triclinic Mg2Sn3O8 (P-1); DD-RSH-CAM with spin-orbit coupling; computed energy by which the lowest direct gap exceeds the band gap with the DD-RSH-CAM functional: 0.09 eV
Ta20Ir3Ga7 (Pm); r²SCAN; ρ_calc: 15.57 g/cc; cohesive energy: 7.04 eV/atom; N(E_F): 0.78 per eV per atom
monoclinic LiAl5O2N4 (P2/m); r²SCAN; ΔH_f: -2.1 eV/atom
triclinic Na2Al2Si2Te2Se5S (P1); r2SCAN+rVV10; volume per atom: 28 Å3/atom
orthorhombic InAlAs2 (Pna21); r²SCAN; volume per atom: 25 Å3/atom
Sc9Ti11Si12 (P-62m); r²SCAN; net spin moment: 0.2 μ_B/atom
Cu4S3 (P63/m), (11-20) surface; GGA-PBEsol; surface energy per unit area: 0.5 J/m2
triclinic Li4Mg3Zn9In4S20 (P1); r2SCAN+rVV10; ΔH_f: -1.1 eV/atom
trigonal Lu2WO6 (P321); r²SCAN; volume per atom: 13 Å3/atom [measured: Lu2WO6 (P2/c): volume = 11.96 Å³/atom (300 K, diffraction)]
hexagonal LiV2Te3 (P6322); r2SCAN+rVV10; volume per atom: 23 Å3/atom
orthorhombic Fe4ZnC2 (Pnma); r²SCAN; ΔH_f: 0.2 eV/atom
orthorhombic LiBi3O8 (Immm); r2SCAN+rVV10; ρ_calc: 8.21 g/cc; E_hull (compound itself excluded from the hull): 99 meV atom⁻¹; cohesive energy: 3.75 eV/atom; N(E_F): 0.04 per eV per atom
(301) tetragonal KGaSe2 surface (I4/mcm); r²SCAN; surface energy per unit area: 0.3 J/m2
monoclinic CsNd2CuSe4 (P2/m); HSE; ΔH_f: -1.7 eV/atom
(013) orthorhombic CdIn2Zr2S8 surface (Imm2); r2SCAN+rVV10; surface energy per unit area: 0.6 J/m2
V2Mo2O11 (P1), (1-10) surface; band alignment in G0W0 (on r2SCAN's bands); E_vac − E_VBM at the G0W0 level: 8.84 eV; E_vac − E_CBM (G0W0, most stable face): 6.08 eV